DFT results

Compound	Symmetry	Case	Functional	Remark	Result	experiment
Ba2AuN	Cmcm	-2% biaxial strain in the (001) plane	hybrid DFT (HSE06)	-	computed minimum vertical band gap 0.199 eV	-
PS	C2/m	-	HSE06+D3(BJ)	-	computed minimum vertical band gap 1.965 eV	-
monoclinic ordered WS0.75Se1.25	Pm, monoclinic	-0.8% biaxial strain in the (001) plane	HSE06@PBE	-	computed minimum vertical band gap 1.679 eV	-
tetragonal AgAlGeO4	I-4, tetragonal	-2.4% biaxial strain in the (001) plane	SCAN	-	computed minimum vertical band gap 1.250 eV	-
Ga3AlAs3Sb	R3m	-	B3PW91	-	computed minimum vertical band gap 0.983 eV	-
trigonal ordered SnTe0.25S1.75	P3m1, trigonal	-	r²SCAN+rVV10	-	computed minimum vertical band gap 1.113 eV	-
hexagonal cadmium selenide CdSe	P63/mmc, hexagonal	-	DFT (LDA)	doubtful: the gap is so narrow that the bands may be crossed or inverted	computed minimum vertical band gap 0.251 eV	CdSe (P63mc): band gap 1.74 eV (300 K)
alpha-cristobalite GeO2	P41212	-	DFT (r2SCAN)	-	computed minimum vertical band gap 4.072 eV	GeO2 (rutile, P42/mnm): band gap 4.68 eV (10 K, optical absorption)
triclinic Ga2MgSSe3	P1, triclinic	+1% uniaxial strain along [001]	hybrid DFT (HSE06)	-	computed minimum vertical band gap 3.063 eV; strain energy 0.445 meV atom⁻¹; tension-positive uniaxial stress 0.656 GPa	-
monoclinic Mg6SeTe5	C2/m, monoclinic	-	M05	-	computed minimum vertical band gap 2.050 eV	-
rhombohedral ordered In0.125Ga0.375Al0.5P	R3m, rhombohedral	-	DFT (r2SCAN)	-	computed minimum vertical band gap 1.788 eV	-
triclinic C3H5NTe2	P-1, triclinic	-	rVV10	-	computed minimum vertical band gap 1.739 eV	-
trigonal O6SeSrZr	P312, trigonal	-	DD-r²SCANH	-	computed minimum vertical band gap 5.133 eV	-
orthorhombic barium lutetium silver sulfide BaLuAgS3	Cmcm, orthorhombic	-	hybrid DFT (HSE06)	-	computed minimum vertical band gap 2.801 eV	-
rhombohedral Cs3F3O3Te	R3, rhombohedral	-	GAM	-	computed minimum vertical band gap 2.593 eV	-
monoclinic ordered W0.5Mo0.5S0.5Se1.5	P21/m, monoclinic	at 0.5 GPa	GW (G0W0 from PBE)	-	computed minimum vertical band gap 1.621 eV	-